{"compound": "Ag2 Ba1 S3 Se1 Sn1", "space_group": "P1", "method": "PBEsol+D3(BJ)", "mean electron mass [m_e]": 0.25}
{"compound": "Co1 Mo1 Ti1 V1", "space_group": "F4̄3m", "method": "GGA-PBEsol", "energy of formation [eV/atom]": -0.22}
{"compound": "LaZnSi", "space_group": "P63/mmc", "method": "r²SCAN", "density of states within about 0.2 eV of the Fermi level [states/eV per atom]": 0.635, "shear modulus (Hill average) [GPa]": 62.13, "Young's modulus (Hill average) [GPa]": 148.5, "elastic constant C11 [GPa]": 180.0, "elastic constant C12 [GPa]": 40.96, "elastic constant C13 [GPa]": 41.75}
{"compound": "Ag1 Ga1 Zr4", "space_group": "I422", "method": "WC", "density of states within about 0.4 eV of the Fermi level [states/eV per atom]": 1.200}
{"compound": "Ag1 Rh5", "space_group": "P4/mmm", "system": "at 4 GPa", "method": "DFT-LDA", "density of states within about 0.2 eV of the Fermi level [states/eV per atom]": 1.301}
{"compound": "Si2 V1 W2", "space_group": "P4/mbm", "method": "r²SCAN", "energy of formation [eV/atom]": -0.15}
{"compound": "Mo5 Nb6 W1", "space_group": "Imm2", "method": "GGA-PBEsol", "longitudinal speed of sound in a polycrystal [km/s]": 5.798, "transverse speed of sound in a polycrystal [km/s]": 2.862, "elastic Debye temperature [K]": 377.4}
{"compound": "CdZnSe2", "space_group": "Cm", "method": "DSH", "computed smallest direct gap [eV]": 2.288, "expt.": "CdZnSe2 (alloy, F-43m): band gap = 2.1 eV (experimental value quoted from Adachi's 2009 compilation)"}
{"compound": "Al1 Ba1 Zn2", "space_group": "R3̄m", "method": "r²SCAN", "energy of formation [eV/atom]": -0.23}
{"compound": "I6 K1 Rb2 Y1", "space_group": "R3̄", "method": "GGA-PBEsol", "bulk modulus [GPa]": 10}
{"compound": "In1 Rb2 S4 Sc1", "space_group": "P2/m", "method": "r²SCAN", "static permittivity": 13.5}
{"compound": "Ag1 Ba2 Li1 Sb2", "space_group": "P6̄m2", "method": "vdW-DF-cx", "energy of formation [eV/atom]": -0.95}
{"compound": "Co2 Sn2 Sr1", "space_group": "I4/mmm", "method": "r2SCAN+rVV10", "volume [Å³/atom]": 20.6}
{"compound": "Ba1 Cd5", "space_group": "P6/mmm", "method": "r2SCAN+SOC", "remark": "doubtful", "density of states within about 0.2 eV of the Fermi level [states/eV per atom]": 0.412}
{"compound": "MoW", "space_group": "Amm2", "method": "GGA-PBEsol", "electron-phonon coupling constant λ": 0.340, "electrons' mean free path at 300 K [nm]": 14.65}
{"compound": "Au5 Pb1", "space_group": "R32", "method": "r²SCAN", "density of states within about 0.2 eV of the Fermi level [states/eV per atom]": 0.279}
{"compound": "Cd1 Cu2 Pb1 S2 Se2", "space_group": "Fmm2", "method": "HSE", "energy of formation [eV/atom]": -0.40}
{"compound": "zinc metasilicate (ZnSiO₃)", "space_group": "R3c", "method": "HSE", "volume [Å³/atom]": 8.4, "expt.": "ZnSiO3 (C2/c): volume = 11.05 Å³/atom (diffraction)"}
{"compound": "K3 Na1 O2 Rb2 Te1", "space_group": "Pmm2", "method": "GGA-PBEsol", "remark": "without LO-TO splitting", "top optical phonon [cm-1]": 413}
{"compound": "Pt1 Ta1 Ti1 W1", "space_group": "P4mm", "method": "TPSS", "density of states within about 0.2 eV of the Fermi level [states/eV per atom]": 0.695, "mean Fermi velocity [10⁵ m/s]": 3.747}
{"compound": "Ag3 Mg2 Nb1", "space_group": "P4/mmm", "method": "MACE-MPA-0 (machine-learned potential)", "shear modulus (Hill average) [GPa]": 28.68, "Young's modulus (Hill average) [GPa]": 76.53, "elastic constant C11 [GPa]": 120.3, "elastic constant C12 [GPa]": 41.64, "elastic constant C13 [GPa]": 70.04, "elastic constant C33 [GPa]": 88.21}
{"compound": "H6 K1 Li1 Rb1 Rh1", "space_group": "P3m1", "method": "PET-OMAD-S (machine-learned potential)", "volume [Å³/atom]": 14.3}
{"compound": "Al2 Se5", "space_group": "I4/m", "method": "GGA-PBEsol", "shear modulus (Hill average) [GPa]": 23.94, "Young's modulus (Hill average) [GPa]": 55.51, "elastic constant C11 [GPa]": 59.23, "elastic constant C12 [GPa]": -5.90, "elastic constant C13 [GPa]": 14.10}
{"compound": "Cd3SnS3Se", "space_group": "R3m", "method": "PET-OMAD-S (machine-learned potential)", "lowest optical phonon at the zone centre (negative if imaginary) [cm⁻¹]": 49.20}